PBEsol run on LiIrIn2 (Fm-3m) finished: mean atomic volume = 16.7 Å³/atom; vs expt.: volume = 16.88 Å³/atom (diffraction)
r²SCAN run on ScAuSn (P63/mmc) finished: mean atomic volume = 20.8 Å³/atom; vs expt.: ScAuSn (F-43m): volume = 22.04 Å³/atom (diffraction)
PBEsol run on ZrIn (P4/nmm) finished: mean atomic volume = 22.4 Å³/atom
PBEsol run on HfGeO4 (Cmmm) finished: mean atomic volume = 10.9 Å³/atom; vs expt.: HfGeO4 (I41/a): volume = 10.34 Å³/atom (diffraction)
PBE run on AlB2-type TaB2, -2% biaxial strain in the (11-20) plane finished: mean atomic volume = 8.9 Å³/atom; vs expt.: unstrained TaB2 (P6/mmm): volume = 8.90 Å³/atom (diffraction)
PBE run on NaZnGe (P4/nmm) finished: mean atomic volume = 20.9 Å³/atom
PBEsol run on ScAlAs2 (P3m1) finished: mean atomic volume = 25.4 Å³/atom
PET-MAD-S 1.6 (machine-learned potential) run on antiperovskite MgCNi3, -1% biaxial strain in the (001) plane finished: mean atomic volume = 10.7 Å³/atom
PET-OMAD-S+D3(BJ) (machine-learned potential) run on cristobalite-like BPO4 finished: mean atomic volume = 10.4 Å³/atom; vs expt.: volume = 10.38 Å³/atom (diffraction)
r²SCAN run on CsCl-type CaPd (Pm-3m) finished: mean atomic volume = 21.7 Å³/atom
PBEsol run on cubic BaF2 (Fm-3m), -1.5% uniaxial strain along [110] finished: mean atomic volume = 19.4 Å³/atom; vs expt.: unstrained BaF2 (Fm-3m): volume = 19.86 Å³/atom (diffraction)
SevenNet-0 (machine-learned potential) run on ordered Ga0.5Al0.5P (P-4m2), -1% biaxial strain in the (001) plane finished: mean atomic volume = 20.7 Å³/atom
PBE run on Hg4TeS3 (P-43m) finished: mean atomic volume = 29.3 Å³/atom
PBE run on B2 YZn, -1% biaxial strain in the (001) plane finished: mean atomic volume = 22.2 Å³/atom; vs expt.: unstrained YZn (Pm-3m): volume = 22.56 Å³/atom (diffraction)
rSCAN run on cubic Na3SbSe4, +1% biaxial strain in the (001) plane finished: mean atomic volume = 26.4 Å³/atom; vs expt.: unstrained Na3SbSe4 (I-43m): volume = 26.38 Å³/atom (diffraction)
PBEsol run on NaAsCO (R3m) finished: mean atomic volume = 29.8 Å³/atom